First-principles data

formula  symmetry  system  method  remark  calculated opt. band gap [eV]  measured
TlAsSe2  No. 14  on the r2SCAN+rVV10 structure  r2SCAN+rVV10 with independent particles and HSE06's gap, where absorption reaches 1 per μm  -  1.58  -
rock-salt RbCl  Fm-3m  on the r2SCAN+rVV10 structure  r2SCAN+rVV10 with independent particles and HSE06's gap, where absorption reaches 1 per μm  -  6.36  band gap 8.5 eV (rock salt, mostly low-temperature values)
cubic BaZrO3  -  on the r2SCAN structure  G0W0 and the Bethe-Salpeter equation, for the lowest exciton, which may be dark or indirect  estimated for the indirect exciton, with the direct one at 5.14 eV  4.83  band gap 4.93 eV (powder, diffuse reflectance)
α-Li3N  -  on the r2SCAN structure  G0W0 and the Bethe-Salpeter equation, for the lowest exciton, which may be dark or indirect  estimated for the indirect exciton, with the direct one at 2.34 eV  2.13  band gap 2.2 eV (300 K)